Pd2In3 (P-3m1), -1.2% uniaxial strain along [0001]; DFT (PBEsol) (remark: doubtful: the k-mesh, or the interpolation on it, may be too coarse; without LO-TO splitting); top optical phonon: 191 cm⁻¹
K$_6$O$_2$S (P$\bar{3}$1m), at 1.5 GPa; DFT-LDA; volume: 26.2 Å³ per atom
ReNb$_2$S$_2$Se$_4$ (P3m1); rVV10; energy of formation: -0.61 eV per atom
Y2AuZnSi2 (P-6m2); r2SCAN meta-GGA; lowest optical phonon at the zone centre (negative if imaginary): 74.82 cm⁻¹
YVB4 (P6/mmm); DFT (PBEsol) (remark: without LO-TO splitting); top optical phonon: 798 cm⁻¹
t-hafnium oxide, -3% biaxial strain in the (110) plane; DFT (PBEsol); computed band gap: 4.34 eV [measured: unstrained HfO2 (phase not stated): band gap 5.65 eV (300 K)]
WTi$_2$Pt (P4/mmm); r2SCAN meta-GGA; energy of formation: -0.56 eV per atom
Ba$_2$Zn$_3$Si (P$\bar{6}$m2); PET-OMAD-S (machine-learned potential); energy of formation: -0.27 eV per atom
NbSiP (P4/nmm), +4.5% shear strain between [001] and [110]; TPSS; density of states within about 0.2 eV of the Fermi level: 0.189 states/eV per atom; energy relative to the unstrained cell: 5.178 meV/atom; shear stress: 3.105 GPa
TiNiGe (P$\bar{6}$m2), on the lattice of TiIrGe; r2SCAN meta-GGA (remark: doubtful); net moment: 0.03 μB per atom
AlB2-type hafnium diboride (P6/mmm), -3% uniaxial strain along [11-20]; DFT (PBEsol); volume: 9.5 Å³ per atom [measured: unstrained HfB2 (P6/mmm): volume 9.90 Å³/atom (diffraction)]
Cd$_2$SnHgS$_2$Te$_2$ (Cm); BEEF-vdW; density of states within about 0.4 eV of the Fermi level: 0.146 states/eV per atom